Simulation summary

tetragonal Ca2Pb2TeS3 [I4/mmm] / LDA (remark: doubtful: it includes the strain energy of another functional's geometry) / enthalpy of formation: -1.26 eV atom⁻¹
Hf3SnS4Se2Te2 [Cm] / r²SCAN+D3(BJ) / near-Fermi-level density of states (DOS, window half-width ≈ 0.4 eV): 0.162 states/eV per atom / mixing energy relative to Hf2S2SeTe and Sn2S2SeTe in the Pm structure: 28.23 meV/atom
4H-silicon carbide / DSH / calculated width of the largest electronic gap close to EF: 3.377 eV / calculated electronic gap between occupied and empty levels: 3.377 eV [measured: band gap 3.26 eV (4H, indirect)]
Pd3AgSe6 [R3] / r²SCAN+D3(BJ)-ATM (remark: doubtful) / near-Fermi-level density of states (DOS, window half-width ≈ 0.4 eV): 0.429 states/eV per atom
orthorhombic Hf2SSe3 [Pmn21], atomically thin sheet, 3 layers thick / HISS / calculated min. direct gap: 1.622 eV / directionally averaged hole effective mass (harmonic mean): 0.215 m0 [measured: bulk Hf2SSe3 (alloy, P-3m1): band gap 1.35 eV (300 K, optical absorption edge)]
trigonal Cr2Nb2C3Si [P3m1] / r2SCAN / near-Fermi-level density of states (DOS, window half-width ≈ 0.4 eV): 0.424 states/eV per atom / spin polarization P close to the Fermi level: 25.65 % / highest spin moment of any atom: 2.192 μ_B
Mn4SnSb3 [P-6m2], neutral Sb vacancy (site 1 of 2), 32-atom cell / PBEsol / near-Fermi-level density of states (DOS, window half-width ≈ 0.4 eV): 0.767 states/eV per atom / spin polarization P close to the Fermi level: -31.41 % / M_tot per cell: 46.62 μ_B / highest spin moment of any atom: 3.184 μ_B
monoclinic CaRu2Ga5 [C2/m] / PBEsol / near-Fermi-level density of states (DOS, window half-width ≈ 0.4 eV): 0.452 states/eV per atom
monoclinic SnSSe [C2/m] / HSEsol / calculated min. direct gap: 1.660 eV
MgPb2Se3 [P-3m1], (10-10) surface, 7.2 Å film / r2SCAN / ionisation energy: 4.99 eV
tetragonal Ca2ZnNAs [P4/mmm], point defect Sn_As, 1-in-6 replacement / HSE06 / energy of substitution: 1.75 eV
hR24-tungsten triboride / PBEsol (remark: without LO-TO splitting) / maximum zone-center phonon frequency (no LO-TO splitting): 980 cm^-1